crystal; symmetry; case; method; cell volume per atom [A^3/atom]; measured
Sc4InB2N7; Cm; -1% biaxial strain in the (001) plane; PBE; 12; -
TiSiC₂; P3m1; uniaxial [11̄00] strain of -2.4%; MACE-MPA-0 (machine-learned potential); 12; -
Cd₂InSbO₂; I4/mmm; 2.5 GPa; WC; 18; -
CuGe₂SnTe₅; P3m1; -; optB88-vdW; 29; -
ZrMoCSi; R3m; -; PBEsol; 14; -
SnGeSSe; Pmc2₁; -; r2SCAN+rVV10; 24; -
Ti6CN5; C2/m; -; PBE; 10; -
Cs2SnI6; Fm-3m; -; MACE-MPA-0 (machine-learned potential); 48; volume = 43.67 Å³/atom (293 K, diffraction)